Within r²SCAN, Ba2Rh2Sn [C2/c] is found to have an average volume per atom of 26.7 Å³/atom.

Na2CaIrCl8 [P2/m] was studied in r²SCAN+rVV10, where its average volume per atom equals 24.7 Å³/atom.

As measured, AlPO4 (P3121) has a volume of 12.89 Å³/atom (diffraction). Within r²SCAN, AlPO4 [P2_1, monoclinic] is found to have an average volume per atom of 15.3 Å³/atom.

Within r²SCAN, CrMn3 [P-4m2, tetragonal] is found to have an average volume per atom of 14.7 Å³/atom.

Y3Pt2Zn4 [C2/m] was studied in r²SCAN, where its average volume per atom equals 19.7 Å³/atom.

Rb3AcBi2Se6 [C2/m, monoclinic] was studied in r²SCAN+rVV10, where its average volume per atom equals 33.0 Å³/atom.

Within r²SCAN, AgZnIn4 [P4/mmm, tetragonal] is found to have an average volume per atom of 23.6 Å³/atom.

Within r²SCAN, Rb4Ag3F10 [I4/mmm] is found to have an average volume per atom of 17.4 Å³/atom.

As measured, YNiSi3 (Amm2) has a volume of 16.59 Å³/atom (diffraction). Within r²SCAN, YNiSi3 [Cmmm, orthorhombic] is found to have an average volume per atom of 16.2 Å³/atom.

Measurements on C16H22N2O20P4Zn3 (P-1) find a volume of 10.04 Å³/atom (295 K, diffraction). C16H22N2O20P4Zn3 [P-1, triclinic] was studied in r²SCAN+rVV10, where its average volume per atom equals 9.6 Å³/atom.

Li4MnI6F [F-43m, cubic] was studied in r²SCAN+U+rVV10, where its average volume per atom equals 31.9 Å³/atom.

Within r²SCAN+rVV10, MgSn3Br8 [C222] is found to have an average volume per atom of 33.3 Å³/atom.

Ti2NbIr [P4_2/mmc, tetragonal] was studied in r²SCAN, where its average volume per atom equals 16.1 Å³/atom.

Within r²SCAN, Hf2Cr4Si5 [Ibam] is found to have an average volume per atom of 13.7 Å³/atom.

Within r²SCAN, Ba2Mg12Al5 [R-3m, rhombohedral] is found to have an average volume per atom of 24.0 Å³/atom.

SrIrIn3 [P21/m] was studied in r²SCAN, where its average volume per atom equals 24.9 Å³/atom.

Rb2Mg3PaF12 [R-3m, rhombohedral] was studied in r²SCAN, where its average volume per atom equals 14.6 Å³/atom.

Within r²SCAN, Ta3CAs [Cmcm, orthorhombic] is found to have an average volume per atom of 14.7 Å³/atom.

Within r²SCAN, SrCu4P2 [R-3m, rhombohedral] is found to have an average volume per atom of 15.6 Å³/atom.

Ta4Mo5 [I4/mmm, tetragonal] was studied in r²SCAN, where its average volume per atom equals 16.6 Å³/atom.

Within r²SCAN, FeGeP6 [C2/m] is found to have an average volume per atom of 16.1 Å³/atom.

Mn5Pd6Ge [C2/m, monoclinic] was studied in r²SCAN, where its average volume per atom equals 14.8 Å³/atom.

RbMn2PuBr8 [P-3] was studied in r²SCAN+U+rVV10, where its average volume per atom equals 33.6 Å³/atom.

Within r²SCAN, Y4CoCu3 [P4/mmm, tetragonal] is found to have an average volume per atom of 20.5 Å³/atom.